1. TaCrSiC3 (space group P3m1), using the TaMoSiC3 cell parameters: TM mean density of states in a window of roughly ±0.2 eV centred on EF 0.468 states/eV per atom, spin polarisation in the vicinity of the Fermi level 0.43 %, largest atomic spin magnetic moment 1.943 Bohr magnetons
2. β-As2Te3 (space group R-3m), -1.5% uniaxial strain along [0001]: CHGNet 0.3.0+D3(BJ) (machine-learned potential) V/N 26.9 Å³ per atom; vs experiment: unstrained As2Te3 (C2/m): volume = 28.45 Å³/atom (diffraction)